## NaIn₃ (space group #221)
DFT-PBEsol results
density: 6.195 g/cm³
mean distance to the nearest neighbour: 3.266 Å
lattice constant a: 4.618 Å
mean distance from the Na site to its 12 nearest neighbours: 3.266 Å

## BaSrSbCl (space group #160)
DFT-PBEsol results
hole mass (harmonic mean over directions): 0.509 m_e
shear modulus (Hill average): 11.36 GPa
Young's modulus (Hill average): 29.34 GPa
elastic constant C11: 44.88 GPa
elastic constant C12: 21.52 GPa

## CdHgZn₈Se₆Te₄ (space group #5)
DFT-PBEsol results
energy of formation: -0.49 eV/atom

## Cu₃AsS₄ (space group #121), +2.4% biaxial strain in the (100) plane
PET-OMAD-S (machine-learned potential) results
energy relative to the unstrained cell: 4.935 meV/atom
mean in-plane stress, positive in tension: 1.835 GPa

## MgFe2B2 (space group I4/mmm)
DFT-PBEsol results
remark: not the ground state
lowest optical phonon at the zone centre (negative if imaginary): 245.4 cm⁻¹

## C₁₈H₈N₄O₂ (space group #12)
HSE06+D3 results
volume: 9.9 Å³/atom
observed: volume = 10.04 Å³/atom (296 K, diffraction)

## V₂TiZr₂N₅ (space group #160)
SG4 results
density of states within about 0.2 eV of the Fermi level: 0.502 states/eV per atom

## MnCo₂Ni₉ (space group #139), I4/mmm order with 67% unlike pairs
MEAM (force field) results
volume: 11.1 Å³/atom

## KUCuS₃ (space group #63)
PBEsol+SOC results
net moment: 0.28 μB/atom

## Mo₃WTi₂C₆ (space group #164)
PET-OMAD-S (machine-learned potential) results
energy of formation: -0.29 eV/atom

## Ca₂CdPt₄Ge₃ (space group #115)
DFT-PBEsol results
remark: without LO-TO splitting
top optical phonon: 257 cm-1

## MnNi₂InN (space group #123)
PBEsol+DMFT results
largest lasting moment of a d shell in the paramagnet: 2.719 μB
largest instantaneous moment of a d shell: 3.065 μB

## stannite Cu₂HgSnSe₄ (space group #121), +2% biaxial strain in the (001) plane
DFT-PBEsol results
energy relative to the unstrained cell: 3.326 meV/atom
mean in-plane stress, positive in tension: 1.102 GPa

## AgSb2F12 (space group P-1), +0.8% biaxial strain in the (001) plane
HSE06+D3(BJ) results
calculated band gap: 0.00 eV

## Bi3GaS3Te3 (space group Pm)
r²SCAN+rVV10 results
volume: 29.8 Å³/atom

## Pt2ZnGe2 (space group P-3m1), at 2 GPa
DFT-r2SCAN results
volume: 16.6 Å³/atom

## LaTaN₂O (space group #99)
DFT-r2SCAN results
energy of formation: -2.17 eV/atom

## LuWO₄ (space group #15)
PET-OMat-S (machine-learned potential) results
volume: 12.1 Å³/atom

## MgHfPd₂ (space group #225)
SCAN results
density of states within about 0.2 eV of the Fermi level: 0.508 states/eV per atom
mean Fermi velocity: 6.702 10⁵ m/s

## Hf₃Ru₃GeSi₂ (space group #189)
DFT-PBEsol results
remark: without LO-TO splitting
top optical phonon: 381 cm-1

## Sc₂SiO₅ (space group #62)
HLE17 results
remark: doubtful
hole mass (harmonic mean over directions): 5.149 m_e

## WAs2 (space group C2/m), +2.4% biaxial strain in the (001) plane
DFT-r2SCAN results
calculated band gap: 0.00 eV

## Ni₃PdRu₄Bi₈ (space group #164)
DFT-r2SCAN results
density: 11.92 g/cm³
mean distance to the nearest neighbour: 2.742 Å
lattice constant a: 8.261 Å
lattice constant c: 5.557 Å
mean distance from the Ru site to its 8 nearest neighbours: 2.765 Å

## Sc₃FeGa₃Ge₂ (space group #189), +1% biaxial strain in the (10-10) plane
DFT-PBEsol results
volume: 16.8 Å³/atom